{"compound": "VGeO₄", "space_group": "I4̄, tetragonal", "method": "DFT (PBEsol)", "remark": "without LO-TO splitting", "highest zone-center phonon [cm-1]": 832}
{"compound": "half-Heusler LuPtBi", "method": "DFT (PBEsol)", "remark": "without LO-TO splitting", "highest zone-center phonon [cm-1]": 130}
{"compound": "ZrTiNSe", "space_group": "P-6m2", "method": "MACE-MPA-0 (machine-learned potential)", "remark": "without LO-TO splitting", "highest zone-center phonon [cm-1]": 418}
{"compound": "Ca₃As₂P", "space_group": "P6̄2m, hexagonal", "system": "[0001] axis strained uniaxially by -1.5%", "method": "DFT (r2SCAN)", "remark": "without LO-TO splitting", "highest zone-center phonon [cm-1]": 411}
{"compound": "delafossite PdCoO2", "space_group": "R-3m", "system": "+1.5% uniaxial strain along [0001], other dimensions held", "method": "DFT (PBEsol)", "remark": "without LO-TO splitting", "highest zone-center phonon [cm-1]": 655, "experiment": "unstrained PdCoO2 (delafossite, R-3m): highest zone-centre phonon 730 cm⁻¹ (single crystal)"}
{"compound": "Ag3VTe4", "space_group": "P-43m", "system": "+1% biaxial strain in the (110) plane", "method": "hybrid DFT (HSE06)", "remark": "without LO-TO splitting", "highest zone-center phonon [cm-1]": 271}
{"compound": "AgGaSe₂", "space_group": "P4̄m2, tetragonal", "system": "[110] axis strained uniaxially by +0.8%", "method": "DFT (PBEsol)", "remark": "without LO-TO splitting", "highest zone-center phonon [cm-1]": 258, "experiment": "unstrained AgGaSe2 (I-42d): highest zone-centre phonon 252.1 cm⁻¹ (polarised infrared spectroscopy)"}
{"compound": "Mg₄HgSe₂Te₃", "space_group": "Imm2, orthorhombic", "method": "DFT (PBEsol)", "remark": "without LO-TO splitting", "highest zone-center phonon [cm-1]": 290}
{"compound": "LaLuAg2Cu2Zn6", "space_group": "Imm2", "system": "-0.8% biaxial strain in the (010) plane", "method": "SevenNet-l3i5 (machine-learned potential)", "remark": "without LO-TO splitting", "highest zone-center phonon [cm-1]": 232}
{"compound": "RbGeP", "space_group": "R3m, rhombohedral", "method": "PET-OMAD-S (machine-learned potential)", "remark": "without LO-TO splitting", "highest zone-center phonon [cm-1]": 336}
{"compound": "PbBr3", "space_group": "C2/m", "system": "+1.12% shear strain between [100] and [010]", "method": "rVV10", "remark": "without LO-TO splitting", "highest zone-center phonon [cm-1]": 207}
{"compound": "SrHOI", "space_group": "P63mc", "method": "r2SCAN+D4", "remark": "without LO-TO splitting", "highest zone-center phonon [cm-1]": 3715}
{"compound": "Mo5RhAl2", "space_group": "P-4m2", "method": "DFT (PBEsol)", "remark": "without LO-TO splitting", "highest zone-center phonon [cm-1]": 363}
{"compound": "AuMg5", "space_group": "P-62m", "method": "PET-OMat-S (machine-learned potential)", "remark": "without LO-TO splitting", "highest zone-center phonon [cm-1]": 278}
{"compound": "NiCu₂", "space_group": "I4/mmm, tetragonal", "system": "in the NiAu₂ lattice", "method": "DFT (PBEsol)", "remark": "without LO-TO splitting", "highest zone-center phonon [cm-1]": 142}
{"compound": "CrCo₂In", "space_group": "Fm3̄m, cubic", "system": "in the TiCo₂In lattice", "method": "DFT (PBEsol)", "remark": "without LO-TO splitting", "highest zone-center phonon [cm-1]": 219}
{"compound": "CoAsO₄", "space_group": "C2/m, monoclinic", "system": "at 6 GPa", "method": "MACE-MPA-0+D3(BJ) (machine-learned potential)", "remark": "without LO-TO splitting", "highest zone-center phonon [cm-1]": 635}
{"compound": "WTi₂MoC₄", "space_group": "R3m, rhombohedral", "method": "DFT (PBEsol)", "remark": "without LO-TO splitting", "highest zone-center phonon [cm-1]": 713}
{"compound": "Ca₂HfZrSbP₃", "space_group": "Pm, monoclinic", "system": "under biaxial strain of +1% in the (001) plane, other dimensions fixed", "method": "PET-MAD-S 1.6 (machine-learned potential)", "remark": "without LO-TO splitting", "highest zone-center phonon [cm-1]": 304}
{"compound": "ordered Sn₀.₅Ge₀.₅S₂", "space_group": "I4̄, tetragonal", "system": "under biaxial strain of +4.5% in the (100) plane, other dimensions fixed", "method": "DFT (PBEsol)", "remark": "without LO-TO splitting", "highest zone-center phonon [cm-1]": 373}
{"compound": "BaLaCuS4", "space_group": "I4mm", "method": "DFT (PBEsol)", "remark": "without LO-TO splitting", "highest zone-center phonon [cm-1]": 303}
{"compound": "Ba₃Y", "space_group": "P6̄m2, hexagonal", "method": "DFT (PBEsol)", "remark": "without LO-TO splitting", "highest zone-center phonon [cm-1]": 111}
{"compound": "BaPbSSe", "space_group": "R3m, rhombohedral", "method": "DFT (PBEsol)", "remark": "without LO-TO splitting", "highest zone-center phonon [cm-1]": 195}
{"compound": "YZrF₆", "space_group": "Fm3̄m, cubic", "system": "in the ScZrF₆ lattice", "method": "SevenNet-0 (machine-learned potential)", "remark": "without LO-TO splitting", "highest zone-center phonon [cm-1]": 570}